Calculated properties

PBEsol run on CdAs (#61) finished: cell parameter a = 5.961 Å, cell length b = 7.819 Å, c-axis length = 8.022 Å, calculated density = 6.656 g/cc, average distance from each atom to its closest neighbor = 2.544 Å, smallest first-neighbour distance of cadmium = 2.631 Å; vs experimental value: a = 5.993, b = 7.819, c = 8.011 Å (powder, X-ray diffraction, on the paper's own axes), density = 6.63 g/cm³ (orthorhombic)
PBE run on HfSe2 (P21/c), +1% biaxial strain in the (100) plane (remark: doubtful) finished: total (electronic + ionic) dielectric constant = 25.1; vs experimental value: unstrained HfSe2 (P-3m1): static permittivity = 38.2 (in the basal plane, infrared reflectivity)
PBEsol run on V6GaAl5 (#12) finished: atomic volume = 13.8 A^3/atom
MACE-MPA-0+D3(BJ) (machine-learned potential) run on ScPb2BiO6 (#123) finished: atomic volume = 14.6 A^3/atom
rev-vdW-DF2 run on ordered Ge0.2Si0.8C (#160) finished: cell parameter a = 2.942 Å, c-axis length = 47.14 Å, calculated density = 3.454 g/cc, average distance from each atom to its closest neighbor = 1.785 Å, smallest first-neighbour distance of silicon = 1.817 Å, d_max from Si to its first coordination shell = 2.397 Å
MACE-MPA-0 (machine-learned potential) run on Hg3SiTe (#47) finished: atomic volume = 26.7 A^3/atom
PBEsol run on VWC (P3m1), on the lattice of TaWC finished: D(E) averaged from about 0.2 eV below to about 0.2 eV above E_F = 0.517 states/eV per atom, Fermi velocity averaged over the Fermi surface = 4.272 10⁵ m/s
PET-OMat-S (machine-learned potential) run on Mn2FeTe3 (#167), +3% biaxial strain in the (0001) plane, other dimensions held finished: strain energy per atom = 12.09 meV atom⁻¹, mean in-plane stress σ_∥ (positive = tensile) = 2.858 GPa
LDA run on fresnoite (Ba2TiSi2O8) (remark: doubtful) finished: harmonic average of the effective mass of holes over crystal directions = 2.012 m_e
MACE-MPA-0+D3(BJ) (machine-learned potential) run on fluoroperovskite CsCaF3, -2% biaxial strain in the (001) plane finished: strain energy per atom = 5.374 meV atom⁻¹, mean in-plane stress σ_∥ (positive = tensile) = -2.372 GPa
PBE run on BN, free-standing 2D crystal finished: calculated band gap E_g = 4.67 eV
PBEsol run on InSbOF5 (C2/m) finished: electron effective mass = 0.38 m_e